r2SCAN+rVV10 gives monoclinic tungsten(VI) oxytetrafluoride (space group C2/c) (constrained to the ReOF₄ lattice) a mean nearest-neighbor separation of 1.802 Å and a W-site bond length averaged over the 5 nearest neighbours of 1.829 Å.
HSE06 gives trigonal CaK₂Se₂ (space group P3̄m1) (biaxially strained by -0.8% in the (101̄0) plane) a cell parameter along the c axis of 8.077 Å, a volumetric mass density of 2.899 g cm⁻³, a mean nearest-neighbor separation of 3.089 Å, a minimum first-shell distance around Ca of 3.128 Å, a longest Ca–X distance (X = first-shell neighbor) of 3.175 Å and a strain component in the direction normal to (101̄0) of 0.810 %.
PBEsol gives monoclinic B₂Al₂P₃Sb (space group Cm) a reciprocal of the direction-averaged inverse hole effective mass of 0.261 mₑ, a modulus of rigidity (Hill average) of 65.51 GPa, a Hill Young's modulus EH of 161.9 GPa, a Poisson's ratio (Hill) of 0.236 and an empirically estimated Vickers hardness of 9.893 GPa.
PBEsol+U+SOC gives tetragonal CeBiTe (space group P4/nmm) a magnetic moment per atom of 0.21 Bohr magnetons per atom.
rev-vdW-DF2 gives tetragonal MnFeSe₂ (space group P4̄m2) a mean atomic volume of 18.1 Å^3/atom.
LDA gives PbS (space group Cmcm) a median photon energy of the optical transitions of 2.912 eV.
SevenNet-l3i5 (machine-learned potential) gives hexagonal BaAg₂Sn₃ (space group P6/mmm) a B0 of 48 GPa.
r2SCAN gives LiPdAu3C6N6 (space group P312) a volumetric mass density of 5.298 g cm⁻³, a mean nearest-neighbor separation of 1.447 Å, an a-axis length of 6.155 Å, a cell parameter along the c axis of 8.221 Å and a Li-site bond length averaged over the 6 nearest neighbours of 2.427 Å.
In the lab, C6Cl2N2S4 (P21/c) shows a = 3.85, b = 7.958, c = 15.528 Å (293 K, X-ray diffraction, on the paper's own axes). HSE06+D3 gives monoclinic C₆Cl₂N₂S₄ (space group P2₁/c) (biaxially strained by +2.4% in the (001) plane) an a-axis length of 4.080 Å, a b-axis lattice constant of 8.323 Å, a cell parameter along the c axis of 15.34 Å, a volumetric mass density of 1.915 g cm⁻³, a mean nearest-neighbor separation of 1.480 Å and a minimum first-shell distance around Cl of 1.703 Å.
PET-OMat-S (machine-learned potential) gives tetragonal FeAl₄ (space group I4/m) an elastic constant C44 of 42.48 GPa, a Poisson's ratio (Hill) of 0.326, a polycrystalline longitudinal elastic wave velocity vl of 6.813 km s⁻¹, a polycrystalline shear wave velocity of 3.462 km s⁻¹ and an elastic Debye temperature θD of 477.5 K.
GW (G0W0 from HSE06) predicts that Ti3Pt4Bi4 (space group I-42m) (-1% biaxial strain in the (100) plane) has a theoretical direct gap Eg,dir of 1.389 eV.
PET-OMat-S (machine-learned potential) gives HfV2In (space group P4/mmm) (remark: not the ground state) a modulus of rigidity (Hill average) of 44.30 GPa, a Hill Young's modulus EH of 116.9 GPa, an elastic constant C11 of 153.6 GPa, an elastic constant C12 of 81.81 GPa, an elastic constant C13 of 96.09 GPa and an elastic constant C33 of 119.9 GPa.
r2SCAN gives W2Cu5Pt7Ni2 (space group I-42m) a formation energy from the elements of -0.07 eV per atom.
Experiment gives unstrained MoIr3 (P63/mmc) a volume of 14.29 Å³/atom (diffraction). r2SCAN-L predicts that hexagonal MoIr₃ (space group P6₃/mmc) (uniaxially strained by +3% along [11̄00]) has a mean atomic volume of 14.9 Å^3/atom.
LDA (VWN) predicts that rhombohedral WMoN₂ (space group R3̄m) has a theoretical energy band gap of 0.00 eV.
Experimentally, RbH (Fm-3m) has a volume of 27.50 Å³/atom (diffraction). PBEsol gives rock salt rubidium hydride a mean atomic volume of 26.0 Å^3/atom.
PET-OMat-S (machine-learned potential) predicts that tetragonal Zr₄RuPd (space group P4/mmm) has a B0 of 124 GPa.
HSE06 gives Hf4WSe6Te4 (space group P3m1) (remark: doubtful: it includes the strain energy of another functional's geometry) a formation energy from the elements of -1.03 eV per atom.
MACE-MPA-0 (machine-learned potential) predicts that NaPtO6I (space group P312) has an elastic constant C44 of 15.41 GPa, a Poisson's ratio (Hill) of 0.245, a polycrystalline longitudinal elastic wave velocity vl of 3.752 km s⁻¹, a polycrystalline shear wave velocity of 2.181 km s⁻¹ and an elastic Debye temperature θD of 299.4 K.
r2SCAN+rVV10 gives orthorhombic dichromium boride (space group Fddd) (biaxially strained by +2.4% in the (001) plane) a density of states N(E) averaged over approximately EF ± 0.4 eV of 0.779 states/eV per atom.
LDA gives B1 yttrium(III) phosphide a Poisson's ratio (Hill) of 0.227, a polycrystalline longitudinal elastic wave velocity vl of 6.318 km s⁻¹, a polycrystalline shear wave velocity of 3.754 km s⁻¹ and an elastic Debye temperature θD of 445.3 K.
In the lab, unstrained Ta2O5 (Amm2) shows a band gap of 4.0 eV (powder, diffuse reflectance). LAK gives Ta2O5 (space group C2/m) (-2.25% biaxial strain in the (010) plane, other dimensions held) a theoretical direct gap Eg,dir of 4.190 eV.
rVV10 gives monoclinic GeCl₃F₃Si (space group C2/m) (at 4 GPa) an electron effective mass of 0.74 mₑ.
EAM (force field) predicts that cubic FeW₃ (space group Fm3̄m) has a mean atomic volume of 14.9 Å^3/atom.